Simulation summary

Q: What does rev-vdW-DF2 give for rhombohedral CrBr3 in R-3?
A: The volume per atom is 26.3 Å^3/atom.
As measured, it has a volume of 25.74 Å³/atom (diffraction).

Task: estimate the PBEsol result for Rh2CoNiTi2Al2 in Cmmm.
Answer: volume per atom 13.1 Å^3/atom

Task: estimate the PET-OMat-S (machine-learned potential) result for Li2HgI4 in P-42m.
Answer: volume per atom 38.5 Å^3/atom

Task: estimate the r2SCAN result for GeO2 in P6422.
Answer: volume per atom 16.3 Å^3/atom
Experimentally, GeO2 (P42/mnm) has a volume of 9.21 Å³/atom (diffraction).

Q: What does PW91 give for rhombohedral GaAlS3 in R3c?
A: The volume per atom is 18.1 Å^3/atom.

Task: estimate the PBE result for η-Sn4Au in Ccce.
Answer: volume per atom 26.2 Å^3/atom
In experiments on Sn4Au (Aea2), the volume is 24.84 Å³/atom (diffraction).

Q: What does PET-OMat-S+D3(BJ) (machine-learned potential) give for hexagonal In2SeS in P-6m2?
A: The volume per atom is 27.9 Å^3/atom.

Task: estimate the PBEsol result for rhombohedral TaCu3Se3S in R3m.
Answer: volume per atom 21.3 Å^3/atom

Task: estimate the r2SCAN result for orthorhombic SnGeO4 in Cmmm.
Answer: volume per atom 10.7 Å^3/atom

Task: estimate the PET-OMat-S (machine-learned potential) result for cristobalite-like GeSe2 in I-42d.
Answer: volume per atom 30.0 Å^3/atom

Q: What does PET-MAD-S 1.6 (machine-learned potential) give for tetragonal Ti2ZrHf2N5 in I4/mmm?
A: The volume per atom is 11.0 Å^3/atom.

Task: estimate the PBEsol result for monoclinic Al5Co4NbTi2 in Pm.
Answer: volume per atom 13.4 Å^3/atom

Task: estimate the PET-OMat-S (machine-learned potential) result for tetragonal BiLi in P4/mmm.
Answer: volume per atom 24.2 Å^3/atom

Task: estimate the PBE result for Al2ZnO4 spinel in Fd-3m.
Answer: volume per atom 9.8 Å^3/atom
In experiments on it, the volume is 9.44 Å³/atom (diffraction).

Q: What does PBE give for hexagonal HfN in P63/mmc?
A: The volume per atom is 11.7 Å^3/atom.
In the lab, HfN (Fm-3m) shows a volume of 11.53 Å³/atom (diffraction).

Q: What does CHGNet 0.3.0 (machine-learned potential) give for cubic RbCs3Cl4 in Pm-3m?
A: The volume per atom is 42.9 Å^3/atom.